First-principles data

* tetradymite (Bi2Te2S): r2SCAN+rVV10 theoretical band gap 0.6 eV [measured: band gap 0.22 eV (polycrystal, from the Seebeck coefficient against temperature)]
* C2O [Cmcm]: r2SCAN+D4 shear modulus 104 GPa, Young's modulus 247 GPa
* BaCa(O2)2 [P-1]: r2SCAN theoretical band gap 3.1 eV
* CuMn2O4 [Imma]: r2SCAN shear modulus 60 GPa, Young's modulus 160 GPa
* Al15C8SbS8 [C2]: HSEsol net moment 0.0 μB per atom
* La3Mg4Si4 [Immm]: r2SCAN mean energy of a set of vacancies 0.63 eV
* CsSm2CuSe4 [Cmcm]: r2SCAN density 5.94 g/cm³, energy above competing phases -17 meV/atom
* Mg2As2O7·2H2O [P21/c]: r2SCAN density 3.30 g/cm³, energy above competing phases -2 meV/atom, cohesive energy 4.30 eV/atom [measured: MgHAsO4(H2O)0.5 (alloy, monoclinic): density 3.155 g/cm³ (288 K, synthetic, specific gravity)]
* LiMgPdSb [F-43m]: r2SCAN+rVV10 bulk modulus 82 GPa
* cubic double perovskite Ba2ZnReO6: r2SCAN net moment 0.1 μB per atom [measured: net moment 0.024 μB/atom (roughly, the net moment of a canted ferromagnet, at 2 K, by SQUID magnetometry, on a polycrystal)]
* Ag2PbZnTe3S [Cm]: r2SCAN+rVV10, for its lowest face surface energy 0.35 J/m², work function 4.96 eV
* MgHgS2 [I-42d]: HSE06 theoretical least direct gap 2.26 eV, theoretical band gap with spin-orbit coupling 2.25 eV, density 4.95 g/cm³, energy above competing phases 13 meV/atom
* HgGa4Sb4Te [R3m]: the study of doping limits (r2SCAN, against HSE06's band edges) n-type doping limit below the conduction-band bottom -0.15 eV, p-type doping limit above the valence-band top 0.19 eV, lower doping limit -0.15 eV
* YAu3Ga2 [C2/m]: r2SCAN volume 19 Å³ per atom
* HgCd7In16Br32 [C2/m], (10-1)-oriented surface: r2SCAN ionization potential 5.6 eV
* Sr2Al2SiO7 [P-421m]: r2SCAN+rVV10 volume 13 Å³ per atom
* ThSe [Fm-3m]: r2SCAN bulk modulus 107 GPa [measured: bulk modulus 125 GPa (high-pressure X-ray diffraction)]
* NbNi6Te2 [I4mm]: r2SCAN energy of formation -0.2 eV per atom
* Pt2Cd [I41/amd], (001) surface: RPBE surface energy 0.9 J/m²
* PtSe4 [P21/c], (100)-oriented surface: r2SCAN+rVV10 surface energy 0.2 J/m²
* CePd2Zn9 [I41/amd]: r2SCAN (remark: the magnetic order is undecided) net moment 0.0 μB per atom
* In2GeTe [R-3m]: r2SCAN+rVV10 volume 30 Å³ per atom
* Sr7CaMn4Fe4O24 [R3m], neutral V_O center, O-rich limit: r2SCAN defect formation energy 1.0 eV
* CaNb2N4 [Pnma], neutral V_N center, N-rich limit: r2SCAN defect formation energy 2.3 eV